{"formula": "bromargyrite (silver bromide)", "xc": "r2SCAN", "shear modulus [GPa]": 10.1, "Young's modulus [GPa]": 28.3, "Poisson ratio": 0.40, "density [g/cm³]": 6.44, "hydrostatic bulk modulus [GPa]": 45.5, "universal anisotropy index": 0.70, "lab value": "shear modulus 9 GPa (rocksalt), Young's modulus 25.3 GPa, Poisson's ratio 0.399, density 6.4772 g/cm³ (bromargyrite, X-ray), bulk modulus 40.5 GPa (rock salt, single crystal, 300 K, adiabatic, from single-crystal elastic constants, ultrasonic pulse)"}
{"formula": "La₂MgNi₂", "sg": "Immm", "xc": "r2SCAN", "net moment [μB per atom]": 0.06}
{"formula": "Cu₃Al", "sg": "Pm3̄n", "xc": "r2SCAN", "reflectance (450 nm) [%]": 65, "reflectance (550 nm) [%]": 69, "reflectance (633 nm) [%]": 58, "reflectance (650 nm) [%]": 57}
{"formula": "W₂Ru₅Ir", "sg": "I4/mmm", "xc": "r2SCAN", "mean Bader basin volume (W) [Å³]": 13.0, "mean Bader basin volume (Ru) [Å³]": 14.2, "mean Bader basin volume (Ir) [Å³]": 16.3}
{"formula": "Mg₆Ir₂Au", "sg": "P3̄m1", "xc": "r2SCAN", "mean Bader charge (Mg) [e]": 1.54, "mean Bader charge (Ir) [e]": -3.68, "mean Bader charge (Au) [e]": -1.85}
{"formula": "CrHfTaO₆", "sg": "P4₂nm", "xc": "r²SCAN+U", "electrons per atom (filled shells, O 2p)": 4.9, "band centre from the valence band top (filled shells, O 2p) [eV]": -3.15}
{"formula": "MgPu₂Cl₆", "sg": "C2/m", "xc": "r²SCAN+rVV10", "field gradient Vzz (Mg) [×10²¹ V/m²]": -0.37, "field gradient's asymmetry (Mg)": 0.44, "quadrupole coupling size (Mg) [MHz]": 1.78, "highest NQR line (Mg) [MHz]": 0.515}
{"formula": "chalcopyrite Ga₀.₅Al₀.₅As", "xc": "r2SCAN", "electrons per atom (filled shells, Ga 4s)": 1.1, "band centre from the valence band top (filled shells, Ga 4s) [eV]": -6.79, "electrons per atom (filled shells, Ga 4p)": 1.8, "electrons per atom (filled shells, Al 3p)": 1.7, "electrons per atom (filled shells, As 4s)": 1.4, "band centre from the valence band top (filled shells, As 4s) [eV]": -10.86}
{"formula": "MoIrP", "sg": "Pnma", "xc": "r2SCAN", "colour CIELAB (L*)": 79, "colour CIELAB (a*)": -2, "colour CIELAB (b*)": 4, "colour CIELAB (C*)": 5}
{"formula": "V₅Ir", "sg": "Cmmm", "xc": "r2SCAN", "mean Bader basin volume (V) [Å³]": 11.7, "mean Bader basin volume (Ir) [Å³]": 20.9}
{"formula": "AuCrS₂", "sg": "R3̄m", "xc": "r2SCAN", "distance to the next valence band of its spin [eV]": 0.00}
{"formula": "Au2Zn8Sn", "sg": "C2/m", "xc": "r2SCAN", "nearest neighbours (Zn–Zn) [Å]": 2.51, "nearest neighbours (Au–Zn) [Å]": 2.58, "nearest neighbours (Au–Sn) [Å]": 2.92}
{"formula": "Al₃Np(BO₃)₄", "sg": "C2", "xc": "r2SCAN", "effective density of valence states at 300 K [per cm³]": 1.8e+21, "distance to the next valence band of its spin [eV]": 0.04}
{"formula": "LiPuClF₄", "sg": "C2/m", "xc": "r²SCAN shifted to the HSE06 gap", "onset of direct absorption at 1 per μm [eV]": 2.87, "theoretical onset above band gap [eV]": 0.02, "onset of direct absorption at 10 per μm [eV]": 3.19, "direct absorption at 589 nm [per μm]": 0.00, "efficiency of an ideal solar cell 0.5 μm thick by direct absorption [%]": 5.9}
{"formula": "NiIn₂", "sg": "Fm3̄m", "xc": "r2SCAN", "colour CIELAB (L*)": 76, "colour CIELAB (a*)": 1, "colour CIELAB (b*)": -15, "colour CIELAB (C*)": 15}
{"formula": "CePdAl3", "sg": "I4mm", "xc": "r2SCAN", "net moment [μB per atom]": 0.00}
{"formula": "C₁₆H₂₀N₁₀O₄S₂Zn", "sg": "P1̄", "xc": "r²SCAN+rVV10", "quadrupole coupling size (S) [MHz]": 36.0, "highest NQR line (S) [MHz]": 18.0}
{"formula": "GaSiP₃", "sg": "Pnma", "xc": "r2SCAN", "electrons per atom (filled shells, Ga 4s)": 1.1, "band centre from the Fermi level (filled shells, Ga 4s) [eV]": -7.55, "electrons per atom (filled shells, Ga 4p)": 1.9, "electrons per atom (filled shells, Si 3p)": 2.4, "electrons per atom (filled shells, P 3p)": 3.6, "band centre from the Fermi level (filled shells, P 3p) [eV]": -4.21}
{"formula": "ScTi₂AuN", "sg": "P4/mmm", "xc": "r2SCAN", "volume [Å³ per atom]": 14.8}
{"formula": "Rb₂AsF₅", "sg": "Cmcm", "xc": "r2SCAN", "energy of formation [eV per atom]": -2.69}
{"formula": "La₂Ni₃ZnGa₄", "sg": "P4̄m2", "xc": "r2SCAN", "absorption of a small sphere in water (400 to 700 nm) [μm²/μm³]": 21, "absorption of a small sphere in water (700 to 1350 nm) [μm²/μm³]": 5.5}
{"formula": "C₂₄H₂₆Cl₁₄N₄Si", "sg": "C2/m", "xc": "r²SCAN+rVV10 shifted to the HSE06 gap", "refractive index at 589 nm (at 40° from c)": 1.69, "refractive index at 589 nm (along b)": 1.72, "refractive index at 589 nm (at 29° from a)": 1.82}
{"formula": "ZrNbGeC", "sg": "P3̄m1", "xc": "r2SCAN", "mean Bader charge (Zr) [e]": 1.66, "mean Bader charge (Nb) [e]": 1.38, "mean Bader charge (Ge) [e]": -1.03, "mean Bader charge (C) [e]": -2.01}
{"formula": "Sc₃MgNi₄", "sg": "R3̄m", "xc": "r2SCAN", "interband ε2 (0.5 eV)": 74, "interband ε2 (0.75 eV)": 24, "interband ε2 (1 eV)": 11, "interband ε2 (1.25 eV)": 10, "interband ε2 (1.5 eV)": 7.7, "interband ε2 (2 eV)": 7.4}
{"formula": "K₂RaSnPo₄", "sg": "I4̄2m", "xc": "r²SCAN+rVV10", "mean Bader charge (K) [e]": 0.78, "mean Bader charge (Ra) [e]": 1.40, "mean Bader charge (Sn) [e]": 0.53, "mean Bader charge (Po) [e]": -0.87}
{"formula": "V₈Ga", "sg": "Fmmm", "xc": "r2SCAN", "absorption of a small sphere in water (400 to 700 nm) [μm²/μm³]": 10, "absorption of a small sphere in water (700 to 1350 nm) [μm²/μm³]": 4.0}
{"formula": "La3Ni6P5", "sg": "Pmmn", "xc": "r2SCAN", "states at the Fermi level per eV per atom of its element (La 5d)": 0.52, "states at the Fermi level per eV per atom of its element (La 4f)": 0.093, "states at the Fermi level per eV per atom of its element (Ni 3d)": 0.80, "states at the Fermi level per eV per atom of its element (P 3p)": 0.42}
{"formula": "CoSb₂O₃Br₂", "sg": "P1̄", "xc": "r²SCAN+U+rVV10", "mean Bader basin volume (Co) [Å³]": 10.4, "mean Bader basin volume (Sb) [Å³]": 21.7, "mean Bader basin volume (O) [Å³]": 13.0, "mean Bader basin volume (Br) [Å³]": 34.6}
{"formula": "HfZrPd2Cu2Al2", "sg": "P-4m2", "xc": "r2SCAN", "states at the Fermi level [per eV per atom]": 0.36}
{"formula": "C8H8ClN3S", "sg": "P-1", "xc": "r²SCAN+rVV10", "volume [Å³ per atom]": 10.8, "lab value": "volume 11.30 Å³/atom (173 K, diffraction)"}
{"formula": "RbNaPbCl₆", "sg": "P312", "xc": "r²SCAN+rVV10", "hole mass (in the ab plane) [m_e]": 41, "hole mass (along c) [m_e]": 12}
{"formula": "CoAlGe", "sg": "Pnma", "xc": "r2SCAN", "energy of formation [eV per atom]": -0.23}